Relaxed structures from a DFT study of I on C's site in C (Fd-3m)

They can include metastable forms and reference structures, such as a clean host or a free molecule. Learned potentials proposed many of the starting structures, and made any amorphous part.

A periodic cell (C127I, charge +3), relaxed in r2SCAN:
128
Lattice="7.1195 -7.1195 0 7.1195 0 7.1195 0 -7.1195 7.1195" pbc="T T T"
C 4.865 -3.974 1.338
C 3.15 -2.258 1.34
C 6.478 -5.596 1.524
C 1.532 -0.649 1.538
C 3.991 -4.892 2.225
C 2.229 -3.131 2.227
C 7.566 -8.516 2.285
C 5.724 -6.674 2.282
C 6.676 -7.566 3.138
C 4.865 -5.779 3.144
C 8.454 -5.788 3.136
C 3.118 -4.006 3.112
C 6.672 -3.974 3.144
C 1.345 -2.259 3.146
C 4.899 -2.225 3.112
C 3.15 -0.453 3.146
C 7.56 -10.235 4.002
C 5.778 -8.46 4.01
C 9.349 -8.459 4.019
C 4.005 -6.678 4.002
C 7.564 -6.676 4.02
C 2.229 -4.891 3.986
C 5.782 -4.892 4.017
C 4.007 -3.115 4.003
C 6.676 -9.342 4.895
C 4.898 -7.564 4.895
C 8.457 -7.567 4.902
C 3.15 -5.777 4.859
C 6.675 -5.784 4.902
C 10.232 -5.786 4.895
C 1.345 -3.972 4.859
C 4.899 -4.005 4.893
C 8.454 -4.007 4.895
C 6.672 -2.256 4.862
C 3.118 -2.225 4.893
C 4.866 -0.451 4.861
C 7.565 -11.953 5.72
C 2.285 -6.667 5.72
C 5.778 -10.227 5.777
C 9.349 -10.218 5.779
C 4.009 -8.459 5.779
C 7.562 -8.452 5.785
C 11.11 -8.457 5.78
C 5.787 -6.677 5.785
C 9.341 -6.673 5.785
C 4.021 -4.891 5.778
C 7.565 -4.898 5.785
C 5.782 -3.129 5.78
C 1.532 -5.582 6.467
C 6.478 -0.634 6.481
C 6.675 -11.1 6.671
C 4.898 -9.342 6.673
C 8.457 -9.336 6.671
C 3.139 -7.563 6.675
C 6.677 -7.563 6.674
C 10.227 -7.566 6.671
C 4.905 -5.784 6.671
C 8.454 -5.787 6.674
C 11.99 -5.784 6.672
C 3.15 -3.972 6.665
C 6.675 -4.014 6.672
C 10.232 -4.007 6.673
C 4.866 -2.256 6.667
C 8.453 -2.248 6.675
I 7.576 -13.794 7.562
C 5.724 -11.956 7.563
C 9.405 -11.953 7.554
C 4.005 -10.235 7.56
C 7.563 -10.218 7.561
C 11.124 -10.234 7.565
C 2.285 -8.516 7.571
C 5.787 -8.452 7.56
C 9.341 -8.452 7.563
C 12.843 -8.513 7.561
C 4.021 -6.675 7.562
C 7.564 -6.675 7.562
C 11.107 -6.675 7.562
C 5.787 -4.898 7.564
C 9.341 -4.898 7.561
C 7.563 -3.131 7.563
C 8.453 -11.102 8.449
C 3.139 -5.787 8.45
C 6.675 -9.336 8.452
C 10.232 -9.343 8.451
C 4.905 -7.566 8.453
C 8.454 -7.563 8.45
C 11.99 -7.565 8.452
C 6.677 -5.786 8.45
C 10.227 -5.784 8.453
C 4.897 -4.008 8.451
C 8.457 -4.014 8.454
C 6.676 -2.249 8.453
C 11.129 -12.011 9.346
C 5.782 -10.221 9.345
C 9.346 -10.228 9.345
C 12.897 -10.242 9.347
C 4.021 -8.459 9.346
C 7.565 -8.452 9.339
C 11.115 -8.46 9.347
C 5.787 -6.673 9.339
C 9.341 -6.676 9.339
C 7.562 -4.897 9.339
C 9.405 -13.802 9.405
C 7.557 -11.956 9.402
C 10.234 -11.124 10.232
C 8.454 -9.342 10.229
C 12.012 -9.346 10.233
C 6.675 -7.565 10.223
C 10.232 -7.564 10.23
C 4.897 -5.786 10.229
C 8.457 -5.783 10.223
C 6.676 -4.007 10.229
C 11.124 -13.791 11.123
C 9.346 -12.011 11.129
C 12.897 -12.009 11.114
C 7.566 -10.234 11.122
C 11.121 -10.235 11.122
C 5.782 -8.457 11.108
C 9.346 -8.458 11.115
C 7.563 -6.673 11.105
C 12.012 -11.123 12.01
C 10.234 -9.345 12.011
C 8.453 -7.562 11.988
C 6.675 -5.784 11.987
C 12.843 -13.794 12.843
C 7.557 -8.513 12.842
C 11.114 -12.009 12.897
C 9.346 -10.241 12.898

A periodic cell (C127I, charge +1), relaxed in r2SCAN with forces of up to 0.45 eV/Å left:
128
Lattice="7.1195 -7.1195 0 7.1195 0 7.1195 0 -7.1195 7.1195" pbc="T T T"
I 7.379 -6.818 0.6
C 4.85 -3.955 1.339
C 3.152 -2.26 1.339
C 1.63 -0.642 1.534
C 6.468 -5.438 1.569
C 3.982 -4.88 2.236
C 2.229 -3.13 2.235
C 7.612 -8.507 2.282
C 5.727 -6.606 2.288
C 6.687 -7.543 3.126
C 8.456 -5.775 3.132
C 3.107 -4.006 3.123
C 4.893 -2.22 3.115
C 4.851 -5.759 3.163
C 6.674 -3.952 3.164
C 1.35 -2.262 3.157
C 3.152 -0.444 3.156
C 7.562 -10.24 4.016
C 9.348 -8.459 4.025
C 5.786 -8.443 4.003
C 3.989 -6.666 4.018
C 7.567 -6.664 4.018
C 2.215 -4.895 4.007
C 5.772 -4.879 4.029
C 3.997 -3.114 4.01
C 6.673 -2.267 4.849
C 6.676 -9.335 4.895
C 4.896 -7.555 4.896
C 8.457 -7.56 4.903
C 3.115 -5.787 4.893
C 6.673 -5.776 4.903
C 10.236 -5.78 4.897
C 1.325 -3.994 4.89
C 4.886 -4.007 4.903
C 8.455 -4.001 4.896
C 3.107 -2.228 4.902
C 4.851 -0.444 4.853
C 7.55 -11.988 5.764
C 5.781 -10.219 5.781
C 9.335 -10.231 5.791
C 11.102 -8.46 5.777
C 4.01 -8.449 5.781
C 7.562 -8.446 5.787
C 2.237 -6.678 5.766
C 5.784 -6.669 5.788
C 9.343 -6.668 5.787
C 3.998 -4.896 5.792
C 7.564 -4.891 5.787
C 5.772 -3.133 5.775
C 6.476 -0.669 6.341
C 1.422 -5.682 6.577
C 6.666 -11.094 6.682
C 4.895 -9.335 6.675
C 8.453 -9.334 6.677
C 3.133 -7.565 6.68
C 6.675 -7.557 6.676
C 10.23 -7.56 6.673
C 4.897 -5.781 6.677
C 8.455 -5.78 6.675
C 12.01 -5.782 6.678
C 3.115 -3.997 6.683
C 6.673 -4.007 6.672
C 10.236 -4.002 6.675
C 4.852 -2.267 6.656
C 8.457 -2.238 6.669
C 12.846 -8.512 7.503
C 9.357 -11.989 7.573
C 5.722 -11.917 7.591
C 4 -10.228 7.566
C 7.56 -10.214 7.568
C 11.109 -10.242 7.561
C 2.306 -8.511 7.582
C 5.785 -8.445 7.564
C 9.342 -8.446 7.565
C 4.014 -6.671 7.567
C 7.563 -6.669 7.564
C 11.116 -6.665 7.561
C 5.784 -4.892 7.564
C 9.342 -4.892 7.564
C 7.567 -3.122 7.559
C 12.012 -7.542 8.438
C 6.687 -2.232 8.439
C 8.449 -11.094 8.464
C 6.671 -9.329 8.458
C 10.236 -9.334 8.452
C 4.901 -7.561 8.457
C 8.454 -7.557 8.453
C 3.133 -5.784 8.461
C 6.675 -5.78 8.453
C 10.23 -5.777 8.456
C 4.896 -4 8.452
C 8.457 -4.007 8.455
C 11.129 -12.004 9.345
C 9.348 -10.218 9.346
C 12.906 -10.227 9.339
C 7.563 -8.446 9.341
C 11.128 -8.442 9.338
C 5.785 -6.669 9.341
C 9.342 -6.669 9.341
C 7.562 -4.892 9.341
C 9.424 -13.807 9.405
C 7.545 -11.909 9.417
C 5.774 -10.207 9.356
C 4.02 -8.457 9.352
C 10.238 -11.115 10.233
C 8.455 -9.336 10.232
C 12.021 -9.331 10.227
C 6.671 -7.562 10.225
C 10.236 -7.556 10.23
C 4.896 -5.779 10.231
C 8.452 -5.781 10.229
C 6.676 -4 10.23
C 11.12 -13.79 11.123
C 9.348 -12.005 11.129
C 12.9 -12.005 11.115
C 7.562 -10.229 11.126
C 11.127 -10.224 11.12
C 5.774 -8.46 11.103
C 9.348 -8.45 11.113
C 7.56 -6.672 11.109
C 12.017 -11.116 12.011
C 10.238 -9.338 12.01
C 8.449 -7.568 11.989
C 6.667 -5.786 11.99
C 12.844 -13.813 12.814
C 7.547 -8.521 12.805
C 11.126 -12.007 12.902
C 9.349 -10.235 12.9

A periodic cell (C127I, charge -1, atomic moments summing to 1.2 μB), relaxed in r2SCAN with forces of up to 0.14 eV/Å left:
128
Lattice="7.1195 -7.1195 0 7.1195 0 7.1195 0 -7.1195 7.1195" pbc="T T T"
C 3.14 -2.25 1.322
C 4.837 -3.939 1.352
C 1.553 -0.654 1.469
C 6.325 -5.393 1.72
C 7.597 -8.495 2.246
C 3.972 -4.875 2.243
C 2.226 -3.125 2.225
C 5.702 -6.602 2.314
C 6.68 -7.542 3.112
C 8.443 -5.785 3.113
C 3.102 -4.002 3.116
C 1.336 -2.25 3.133
C 4.893 -2.213 3.114
C 3.139 -0.446 3.131
C 4.836 -5.764 3.179
C 6.668 -3.94 3.177
C 7.568 -10.237 4
C 5.791 -8.451 3.997
C 9.346 -8.458 4.009
C 3.992 -6.671 4.014
C 7.563 -6.67 4.006
C 2.224 -4.893 3.994
C 5.767 -4.872 4.038
C 3.999 -3.111 4.006
C 6.678 -9.346 4.89
C 4.9 -7.566 4.889
C 8.457 -7.564 4.893
C 3.138 -5.797 4.87
C 6.674 -5.779 4.898
C 10.243 -5.789 4.891
C 1.334 -3.985 4.869
C 4.893 -4.004 4.905
C 8.461 -4.011 4.888
C 6.69 -2.264 4.853
C 3.111 -2.224 4.895
C 4.871 -0.454 4.858
C 7.595 -11.992 5.744
C 2.275 -6.672 5.732
C 5.791 -10.239 5.785
C 9.345 -10.229 5.779
C 4.017 -8.461 5.776
C 7.567 -8.455 5.781
C 11.116 -8.462 5.775
C 5.788 -6.676 5.781
C 9.35 -6.677 5.781
C 4.012 -4.894 5.781
C 7.568 -4.899 5.781
C 5.781 -3.132 5.773
C 6.527 -0.712 6.404
C 1.55 -5.643 6.465
C 6.679 -11.123 6.694
C 4.9 -9.347 6.671
C 8.457 -9.343 6.673
C 3.137 -7.574 6.664
C 6.679 -7.566 6.671
C 10.241 -7.566 6.671
C 4.902 -5.788 6.669
C 8.461 -5.788 6.67
C 12.034 -5.797 6.694
C 3.138 -3.987 6.674
C 6.679 -4.013 6.666
C 10.245 -4.011 6.671
C 4.872 -2.261 6.663
C 8.467 -2.251 6.658
C 9.386 -11.992 7.529
C 12.876 -8.515 7.506
C 5.702 -11.922 7.633
C 3.993 -10.223 7.566
C 7.562 -10.23 7.567
C 11.125 -10.24 7.554
C 2.279 -8.509 7.565
C 5.788 -8.455 7.561
C 9.349 -8.455 7.56
C 4.014 -6.682 7.556
C 7.569 -6.678 7.559
C 11.131 -6.673 7.564
C 5.789 -4.9 7.558
C 9.35 -4.899 7.56
C 7.572 -3.127 7.553
I 7.367 -13.698 7.677
C 10.243 -9.345 8.448
C 4.902 -7.568 8.449
C 8.461 -7.567 8.449
C 12.034 -7.543 8.44
C 3.125 -5.797 8.44
C 6.68 -5.788 8.448
C 4.9 -4.009 8.446
C 8.46 -4.012 8.448
C 6.689 -2.235 8.433
C 8.442 -11.122 8.452
C 6.673 -9.338 8.458
C 10.237 -5.782 8.455
C 11.128 -12.02 9.335
C 9.347 -10.237 9.336
C 12.912 -10.237 9.333
C 4.013 -8.457 9.343
C 7.568 -8.456 9.338
C 11.138 -8.45 9.332
C 5.789 -6.678 9.337
C 9.349 -6.677 9.338
C 7.568 -4.9 9.337
C 9.388 -13.828 9.365
C 7.513 -11.92 9.435
C 5.767 -10.198 9.364
C 10.239 -11.131 10.226
C 8.461 -9.348 10.226
C 12.025 -9.344 10.223
C 6.679 -7.57 10.224
C 10.245 -7.566 10.226
C 4.9 -5.79 10.228
C 8.46 -5.789 10.225
C 6.68 -4.009 10.228
C 11.125 -13.802 11.116
C 9.347 -12.02 11.118
C 12.911 -12.022 11.118
C 7.565 -10.226 11.13
C 11.134 -10.241 11.115
C 5.781 -8.463 11.106
C 9.355 -8.462 11.106
C 7.572 -6.684 11.11
C 12.025 -11.133 12.012
C 10.246 -9.353 12.004
C 8.466 -7.578 11.987
C 6.688 -5.804 12.002
C 12.876 -13.849 12.842
C 7.564 -8.532 12.824
C 11.138 -12.024 12.906
C 9.356 -10.251 12.894

A periodic cell (C127I, charge -3), relaxed in r2SCAN with forces of up to 0.50 eV/Å left:
128
Lattice="7.1195 -7.1195 0 7.1195 0 7.1195 0 -7.1195 7.1195" pbc="T T T"
C 3.139 -2.249 1.319
C 4.825 -3.934 1.356
C 1.566 -0.671 1.468
C 6.276 -5.376 1.738
C 7.606 -8.489 2.238
C 2.225 -3.122 2.231
C 5.688 -6.589 2.32
C 3.962 -4.867 2.253
C 6.679 -7.529 3.1
C 8.423 -5.787 3.098
C 3.097 -3.998 3.121
C 1.335 -2.246 3.134
C 4.891 -2.207 3.12
C 3.137 -0.443 3.132
C 4.823 -5.761 3.187
C 6.65 -3.932 3.185
C 7.566 -10.236 4
C 9.344 -8.455 4.01
C 5.79 -8.448 3.998
C 3.989 -6.67 4.015
C 7.554 -6.665 3.999
C 2.225 -4.888 3.997
C 5.753 -4.864 4.045
C 3.995 -3.107 4.012
C 6.674 -9.348 4.89
C 4.897 -7.565 4.888
C 8.452 -7.561 4.891
C 3.138 -5.801 4.87
C 6.667 -5.776 4.897
C 10.238 -5.784 4.892
C 1.335 -3.982 4.873
C 4.891 -3.998 4.912
C 8.454 -4.008 4.888
C 3.109 -2.217 4.901
C 6.689 -2.25 4.869
C 4.874 -0.444 4.872
C 7.61 -11.998 5.749
C 2.277 -6.663 5.731
C 5.79 -10.238 5.789
C 9.345 -10.227 5.782
C 4.017 -8.459 5.778
C 7.564 -8.455 5.782
C 11.118 -8.456 5.782
C 5.783 -6.673 5.781
C 9.345 -6.675 5.783
C 4.011 -4.888 5.782
C 7.561 -4.894 5.781
C 5.776 -3.12 5.78
C 1.584 -5.626 6.435
C 6.534 -0.686 6.435
C 6.677 -11.135 6.708
C 4.897 -9.349 6.673
C 8.453 -9.346 6.676
C 3.136 -7.574 6.665
C 6.675 -7.565 6.672
C 10.239 -7.561 6.677
C 4.9 -5.784 6.671
C 8.457 -5.784 6.672
C 12.033 -5.79 6.708
C 3.138 -3.984 6.676
C 6.675 -4.007 6.67
C 10.239 -4.008 6.674
C 4.875 -2.247 6.676
C 8.463 -2.243 6.664
C 9.384 -11.996 7.515
C 12.885 -8.495 7.517
C 5.69 -11.919 7.644
C 3.989 -10.222 7.571
C 7.554 -10.237 7.574
C 11.126 -10.233 7.558
C 2.278 -8.507 7.571
C 5.784 -8.456 7.565
C 9.345 -8.455 7.563
C 4.008 -6.68 7.557
C 7.565 -6.676 7.562
C 11.127 -6.665 7.574
C 5.785 -4.896 7.561
C 9.345 -4.894 7.565
C 7.569 -3.118 7.558
I 7.374 -13.634 7.737
C 3.115 -5.799 8.437
C 6.69 -2.223 8.437
C 8.424 -11.135 8.454
C 6.666 -9.34 8.462
C 10.238 -9.346 8.452
C 4.899 -7.567 8.453
C 8.457 -7.565 8.455
C 12.031 -7.53 8.45
C 6.677 -5.786 8.452
C 10.231 -5.777 8.461
C 4.895 -4.004 8.45
C 8.457 -4.007 8.453
C 11.122 -12.021 9.337
C 9.337 -10.239 9.338
C 12.91 -10.234 9.336
C 4.01 -8.457 9.349
C 7.561 -8.456 9.344
C 11.128 -8.448 9.336
C 5.786 -6.677 9.343
C 9.345 -6.673 9.344
C 7.566 -4.896 9.342
C 9.384 -13.84 9.358
C 7.486 -11.92 9.435
C 5.753 -10.193 9.374
C 10.231 -11.131 10.226
C 8.453 -9.349 10.231
C 12.022 -9.341 10.226
C 6.675 -7.568 10.232
C 10.24 -7.564 10.232
C 4.895 -5.787 10.233
C 8.457 -5.785 10.232
C 6.677 -4.005 10.233
C 11.124 -13.8 11.122
C 9.337 -12.02 11.117
C 12.91 -12.022 11.125
C 7.551 -10.222 11.136
C 11.128 -10.24 11.117
C 5.776 -8.458 11.118
C 9.347 -8.459 11.112
C 7.569 -6.68 11.121
C 12.022 -11.132 12.016
C 10.24 -9.351 12.007
C 8.463 -7.574 11.997
C 6.691 -5.801 12.019
C 7.556 -8.511 12.846
C 12.887 -13.842 12.862
C 11.13 -12.022 12.909
C 9.347 -10.247 12.898

A periodic cell (C127I, charge -2, atomic moments summing to 0.6 μB), relaxed in r2SCAN with forces of up to 0.19 eV/Å left:
128
Lattice="7.1195 -7.1195 0 7.1195 0 7.1195 0 -7.1195 7.1195" pbc="T T T"
C 3.146 -2.256 1.315
C 4.832 -3.937 1.35
C 1.583 -0.664 1.463
C 6.319 -5.385 1.725
C 7.611 -8.49 2.234
C 3.97 -4.873 2.243
C 2.23 -3.128 2.223
C 5.703 -6.594 2.316
C 6.687 -7.536 3.094
C 8.437 -5.789 3.098
C 3.103 -4.004 3.115
C 1.342 -2.251 3.128
C 4.895 -2.214 3.113
C 3.14 -0.447 3.126
C 4.831 -5.762 3.177
C 6.664 -3.939 3.175
C 7.572 -10.24 3.998
C 5.796 -8.452 3.991
C 9.348 -8.461 4.005
C 3.994 -6.672 4.013
C 7.563 -6.67 3.995
C 2.227 -4.895 3.995
C 5.763 -4.871 4.038
C 4 -3.113 4.006
C 6.68 -9.349 4.886
C 4.904 -7.568 4.884
C 8.458 -7.566 4.886
C 3.14 -5.801 4.871
C 6.674 -5.782 4.892
C 10.244 -5.79 4.887
C 1.341 -3.988 4.872
C 4.894 -4.004 4.906
C 8.461 -4.014 4.884
C 6.69 -2.264 4.856
C 3.112 -2.224 4.895
C 4.87 -0.457 4.858
C 2.283 -6.67 5.739
C 7.604 -12.002 5.757
C 5.796 -10.24 5.783
C 9.348 -10.231 5.779
C 4.023 -8.463 5.773
C 7.57 -8.457 5.777
C 11.117 -8.465 5.774
C 5.791 -6.677 5.777
C 9.35 -6.679 5.776
C 4.015 -4.895 5.781
C 7.569 -4.901 5.777
C 5.78 -3.133 5.774
C 6.52 -0.725 6.41
C 1.578 -5.642 6.476
C 6.683 -11.131 6.698
C 4.905 -9.351 6.668
C 8.458 -9.346 6.672
C 3.145 -7.576 6.663
C 6.682 -7.568 6.667
C 10.241 -7.566 6.67
C 4.907 -5.789 6.668
C 8.463 -5.79 6.667
C 12.033 -5.798 6.695
C 3.142 -3.988 6.677
C 6.681 -4.015 6.665
C 10.246 -4.015 6.668
C 4.87 -2.263 6.667
C 8.469 -2.254 6.656
C 9.396 -11.997 7.528
C 12.879 -8.519 7.509
C 5.704 -11.923 7.634
C 3.996 -10.227 7.563
C 7.563 -10.234 7.568
C 11.127 -10.241 7.555
C 2.289 -8.512 7.565
C 5.791 -8.458 7.56
C 9.351 -8.458 7.559
C 4.019 -6.684 7.554
C 7.571 -6.68 7.557
C 11.128 -6.673 7.564
C 5.793 -4.901 7.557
C 9.35 -4.901 7.559
C 7.575 -3.127 7.552
I 7.341 -13.691 7.672
C 10.243 -9.347 8.448
C 4.907 -7.571 8.449
C 8.463 -7.568 8.449
C 12.031 -7.54 8.441
C 3.13 -5.802 8.438
C 6.683 -5.791 8.448
C 4.904 -4.011 8.447
C 8.463 -4.014 8.448
C 6.694 -2.233 8.431
C 8.44 -11.125 8.454
C 6.674 -9.34 8.456
C 10.236 -5.783 8.454
C 11.132 -12.024 9.335
C 9.346 -10.24 9.335
C 12.917 -10.239 9.333
C 4.017 -8.462 9.341
C 7.569 -8.457 9.339
C 11.136 -8.451 9.332
C 5.793 -6.681 9.339
C 9.35 -6.678 9.339
C 7.571 -4.902 9.339
C 9.396 -13.841 9.355
C 7.505 -11.92 9.435
C 5.763 -10.197 9.364
C 10.24 -11.134 10.223
C 8.461 -9.35 10.227
C 12.029 -9.345 10.222
C 6.681 -7.572 10.227
C 10.245 -7.568 10.227
C 4.903 -5.792 10.23
C 8.461 -5.791 10.228
C 6.683 -4.011 10.229
C 11.128 -13.805 11.115
C 9.345 -12.025 11.11
C 12.916 -12.027 11.122
C 7.562 -10.227 11.129
C 11.136 -10.243 11.113
C 5.78 -8.465 11.107
C 9.354 -8.463 11.109
C 7.574 -6.687 11.116
C 12.028 -11.135 12.011
C 10.248 -9.355 12.003
C 8.466 -7.581 11.993
C 6.694 -5.81 12.015
C 12.88 -13.854 12.848
C 7.561 -8.533 12.831
C 11.135 -12.027 12.903
C 9.356 -10.254 12.892

A periodic cell (C127I, charge -2, atomic moments summing to 1.8 μB), relaxed in r2SCAN with forces of up to 0.21 eV/Å left:
128
Lattice="7.1195 -7.1195 0 7.1195 0 7.1195 0 -7.1195 7.1195" pbc="T T T"
C 4.861 -3.964 1.34
C 3.148 -2.255 1.329
C 1.592 -0.681 1.567
C 6.397 -5.466 1.653
C 3.989 -4.885 2.234
C 2.232 -3.128 2.228
C 7.603 -8.5 2.266
C 5.731 -6.621 2.286
C 6.686 -7.551 3.115
C 8.454 -5.787 3.115
C 3.113 -4.008 3.111
C 1.336 -2.258 3.142
C 4.9 -2.222 3.107
C 3.149 -0.444 3.141
C 4.861 -5.779 3.155
C 6.682 -3.964 3.155
C 7.566 -10.236 4.002
C 5.791 -8.451 4.001
C 9.351 -8.462 4.014
C 4.004 -6.671 4.006
C 7.568 -6.673 4.006
C 2.232 -4.892 3.991
C 5.777 -4.883 4.022
C 4.005 -3.117 4.002
C 6.683 -2.27 4.848
C 4.861 -0.454 4.848
C 6.678 -9.346 4.892
C 4.899 -7.565 4.892
C 8.461 -7.566 4.896
C 3.147 -5.791 4.864
C 6.678 -5.782 4.896
C 10.244 -5.787 4.892
C 1.335 -3.978 4.862
C 4.9 -4.012 4.897
C 8.459 -4.006 4.892
C 3.113 -2.226 4.893
C 7.601 -11.974 5.738
C 2.273 -6.647 5.738
C 5.791 -10.237 5.788
C 9.35 -10.226 5.776
C 4.009 -8.454 5.784
C 7.568 -8.456 5.783
C 11.109 -8.468 5.769
C 5.789 -6.675 5.782
C 9.35 -6.677 5.783
C 4.018 -4.892 5.776
C 7.568 -4.897 5.782
C 5.777 -3.137 5.766
C 1.588 -5.556 6.438
C 6.4 -0.765 6.351
C 6.685 -11.124 6.688
C 4.899 -9.347 6.674
C 8.461 -9.343 6.672
C 3.124 -7.562 6.677
C 6.68 -7.566 6.672
C 10.24 -7.569 6.669
C 4.903 -5.786 6.671
C 8.462 -5.787 6.671
C 12.033 -5.801 6.686
C 3.147 -3.98 6.674
C 6.677 -4.011 6.666
C 10.243 -4.007 6.674
C 4.861 -2.27 6.663
C 8.454 -2.231 6.673
C 9.392 -11.974 7.53
C 12.851 -8.52 7.505
I 7.452 -13.796 7.564
C 5.731 -11.952 7.617
C 4.004 -10.232 7.569
C 7.567 -10.232 7.565
C 11.123 -10.241 7.554
C 2.274 -8.5 7.593
C 5.789 -8.456 7.563
C 9.35 -8.455 7.561
C 4.014 -6.676 7.562
C 7.57 -6.677 7.561
C 11.133 -6.677 7.561
C 5.789 -4.898 7.56
C 9.35 -4.898 7.562
C 7.567 -3.122 7.558
C 10.244 -9.346 8.449
C 12.034 -7.552 8.437
C 3.124 -5.791 8.447
C 4.899 -4.006 8.448
C 6.685 -2.23 8.435
C 8.453 -11.123 8.451
C 6.678 -9.342 8.457
C 4.903 -7.568 8.452
C 8.462 -7.566 8.451
C 6.68 -5.787 8.451
C 10.24 -5.785 8.453
C 8.461 -4.01 8.451
C 11.13 -12.019 9.339
C 9.348 -10.233 9.34
C 12.911 -10.236 9.335
C 4.019 -8.462 9.347
C 7.568 -8.456 9.341
C 11.134 -8.451 9.336
C 5.789 -6.678 9.34
C 9.35 -6.676 9.34
C 7.568 -4.898 9.34
C 9.395 -13.828 9.387
C 7.532 -11.949 9.408
C 5.777 -10.216 9.356
C 10.239 -11.127 10.23
C 8.458 -9.347 10.231
C 12.023 -9.342 10.226
C 6.677 -7.572 10.227
C 10.244 -7.565 10.231
C 4.899 -5.789 10.232
C 8.461 -5.787 10.228
C 6.68 -4.006 10.231
C 11.123 -13.802 11.118
C 9.348 -12.018 11.124
C 12.91 -12.021 11.121
C 7.561 -10.236 11.121
C 11.131 -10.237 11.12
C 5.777 -8.471 11.101
C 9.349 -8.456 11.118
C 7.567 -6.68 11.116
C 12.022 -11.13 12.016
C 10.24 -9.347 12.011
C 8.453 -7.566 12.006
C 6.685 -5.802 12.007
C 12.851 -13.85 12.836
C 7.533 -8.523 12.834
C 11.134 -12.021 12.907
C 9.348 -10.239 12.903

A periodic cell (C127I, atomic moments summing to 0.6 μB), relaxed in r2SCAN with forces of up to 0.34 eV/Å left:
128
Lattice="7.1195 -7.1195 0 7.1195 0 7.1195 0 -7.1195 7.1195" pbc="T T T"
C 3.127 -2.238 1.331
C 4.847 -3.944 1.356
C 1.521 -0.577 1.467
C 6.455 -5.437 1.673
C 3.981 -4.875 2.242
C 2.218 -3.117 2.228
C 7.581 -8.476 2.251
C 5.728 -6.599 2.313
C 6.679 -7.537 3.126
C 8.455 -5.768 3.138
C 3.101 -3.999 3.119
C 1.331 -2.24 3.135
C 4.886 -2.216 3.111
C 3.126 -0.436 3.132
C 4.848 -5.76 3.172
C 6.68 -3.943 3.175
C 7.562 -10.231 4.007
C 9.337 -8.452 4.012
C 5.788 -8.444 4.007
C 3.993 -6.664 4.019
C 7.566 -6.662 4.018
C 2.217 -4.89 4.003
C 5.771 -4.874 4.036
C 3.994 -3.111 4.007
C 6.679 -2.28 4.839
C 4.847 -0.462 4.841
C 6.676 -9.338 4.899
C 4.897 -7.557 4.898
C 8.455 -7.558 4.902
C 3.125 -5.787 4.883
C 6.673 -5.775 4.906
C 10.243 -5.784 4.901
C 1.33 -3.983 4.88
C 4.886 -4.007 4.903
C 8.461 -4.004 4.899
C 3.101 -2.224 4.895
C 7.579 -11.986 5.764
C 5.787 -10.229 5.792
C 9.337 -10.225 5.786
C 4.012 -8.452 5.785
C 11.1 -8.466 5.772
C 7.564 -8.447 5.789
C 2.262 -6.666 5.758
C 5.785 -6.67 5.79
C 9.347 -6.671 5.789
C 4.003 -4.892 5.789
C 7.567 -4.894 5.789
C 5.771 -3.141 5.77
C 6.455 -0.783 6.338
C 1.516 -5.648 6.55
C 6.678 -11.108 6.7
C 4.897 -9.338 6.68
C 8.455 -9.334 6.68
C 3.131 -7.562 6.677
C 6.676 -7.559 6.678
C 10.236 -7.563 6.674
C 4.898 -5.781 6.677
C 8.459 -5.782 6.678
C 12.03 -5.799 6.694
C 3.126 -3.986 6.684
C 6.673 -4.012 6.67
C 10.243 -4.006 6.679
C 4.847 -2.278 6.657
C 8.456 -2.245 6.663
C 12.846 -8.54 7.496
I 7.285 -13.79 7.574
C 9.383 -11.979 7.563
C 5.727 -11.921 7.636
C 3.993 -10.219 7.573
C 7.565 -10.217 7.576
C 11.112 -10.243 7.56
C 2.265 -8.484 7.572
C 5.785 -8.447 7.568
C 9.347 -8.448 7.566
C 4.012 -6.671 7.567
C 7.567 -6.671 7.566
C 11.127 -6.671 7.566
C 5.785 -4.895 7.565
C 9.347 -4.894 7.567
C 7.566 -3.124 7.557
C 12.031 -7.542 8.439
C 6.679 -2.233 8.433
C 8.456 -11.097 8.471
C 6.673 -9.33 8.463
C 10.243 -9.335 8.454
C 4.898 -7.561 8.456
C 8.459 -7.559 8.456
C 3.131 -5.781 8.457
C 6.677 -5.783 8.455
C 10.236 -5.779 8.459
C 4.897 -4.003 8.454
C 8.455 -4.007 8.454
C 11.131 -12.009 9.348
C 9.354 -10.219 9.349
C 12.907 -10.232 9.341
C 4.004 -8.45 9.345
C 7.567 -8.448 9.344
C 11.138 -8.442 9.339
C 5.785 -6.672 9.343
C 9.347 -6.67 9.344
C 7.564 -4.894 9.344
C 9.383 -13.796 9.376
C 7.551 -11.907 9.448
C 5.771 -10.201 9.363
C 10.243 -11.118 10.238
C 8.461 -9.337 10.234
C 12.024 -9.336 10.231
C 6.673 -7.567 10.227
C 10.243 -7.558 10.232
C 4.897 -5.784 10.235
C 8.455 -5.784 10.232
C 6.676 -4.004 10.234
C 11.112 -13.797 11.114
C 9.354 -12.009 11.136
C 12.907 -12.016 11.126
C 7.567 -10.231 11.126
C 11.134 -10.23 11.126
C 5.771 -8.468 11.097
C 9.354 -8.452 11.117
C 7.565 -6.68 11.115
C 12.024 -11.125 12.021
C 10.243 -9.343 12.014
C 8.454 -7.574 11.996
C 6.678 -5.804 12.007
C 12.847 -13.861 12.819
C 7.55 -8.553 12.804
C 11.138 -12.018 12.913
C 9.354 -10.241 12.904
